{"compound": "rhombohedral ScLiNa₂Cl₆", "space_group": "R3", "system": "neutral antisite scandium on the sodium sublattice (site 2 of 2), 40-atom supercell", "method": "r2SCAN", "average nearest-neighbor outward relaxation at the defect site [angstrom]": -0.175, "greatest distance moved by any host atom [angstrom]": 0.316}
{"compound": "Al", "space_group": "I4/mmm", "system": "(110) surface, 16.0 Å thick film", "method": "optB86b-vdW", "remark": "doubtful: it includes the strain energy of another functional's geometry", "surface energy [J m⁻²]": 1.09, "measured": "Al (fcc, Fm-3m): mean surface energy = 1.085 J/m² (polycrystal)"}
{"compound": "V3Pd2", "space_group": "I4/mmm", "method": "rev-vdW-DF2", "D(E) averaged from about 0.4 eV below to about 0.4 eV above E_F [states/eV per atom]": 0.908}
{"compound": "Ca₂CoIn₈", "space_group": "P4/mmm", "system": "neutral missing indium atom (v_In) (site 1 of 3), calculated in a cell of 33 atoms", "method": "BEEF-vdW", "D(E) averaged from about 0.4 eV below to about 0.4 eV above E_F [states/eV per atom]": 0.534}
{"compound": "PdAu₂In", "space_group": "I4̄m2", "method": "PBEsol", "K_0 [GPa]": 155}
{"compound": "4H-SnS2", "space_group": "P63mc", "system": "Hf substituting for Sn, 25% Hf", "method": "LDA", "calculated maximum gap around the Fermi energy [eV]": 0.875, "calculated gap between the highest occupied and lowest unoccupied levels [eV]": 0.875, "measured": "undoped SnS2 (4-layer polytype, P63mc): band gap = 2.22 eV (optical absorption)"}
{"compound": "MgLa₂HfO₆", "system": "(112̄0)-cut slab, approx. thickness 11 Å, S instead of the outermost O", "method": "r2SCAN", "ionization potential [eV]": 7.27}
{"compound": "V₂MoAu", "space_group": "P4/nmm", "system": "(100) surface, 9.2 Å thick film", "method": "HSE03", "E_vac − E_F [eV]": 3.91}
{"compound": "Ba4P2O", "space_group": "Cmce", "system": "(110) surface, 16.2 Å film", "method": "PBEsol", "ionization potential [eV]": 2.57}
{"compound": "Sr2SiO4", "space_group": "Fddd", "system": "Ga substituting for Si, 1 in 6", "method": "r2SCAN", "net magnetic moment of the simulation cell (spin only) [μ_B]": 1, "maximum local spin moment [μ_B]": 0.135}
{"compound": "Sr₄MoAlO₈", "space_group": "Cmmm", "system": "neutral native molybdenum interstitial (Moᵢ), calculated in a cell of 28 atoms", "method": "r²SCAN+D3(BJ)", "D(E) averaged from about 0.4 eV below to about 0.4 eV above E_F [states/eV per atom]": 0.122, "spin polarization near E_F [%]": 99.73, "net magnetic moment of the simulation cell (spin only) [μ_B]": 8}
{"compound": "Pb₇S₅Se₂", "space_group": "P1̄", "method": "r2SCAN", "remark": "doubtful", "electron effective mass m* [mₑ]": 0.17}
{"compound": "SrTlSCl", "space_group": "R3m", "system": "N substituting for S, 1 in 7", "method": "rVV10", "net magnetic moment of the simulation cell (spin only) [μ_B]": 1}
{"compound": "CoAl6Ge2", "space_group": "P-62m", "method": "PET-OMat-S (machine-learned potential)", "remark": "without LO-TO splitting", "ω_max(Γ) [cm^-1]": 329}
{"compound": "Ba₃P₂O₈", "space_group": "R3̄m", "system": "scandium at the barium position (Sc_Ba) (6-fold site), with 16.7% scandium", "method": "r2SCAN", "remark": "doubtful: the cells may differ in a second way, such as a distortion that only some of them made, so their differences needn't come from the stated change", "maximum local spin moment [μ_B]": 0.662}
{"compound": "Ca₂ZnO₃", "space_group": "Immm", "system": "(100) surface, 9.7 Å thick film", "method": "vdW-DF3-opt2", "ionization potential [eV]": 4.22}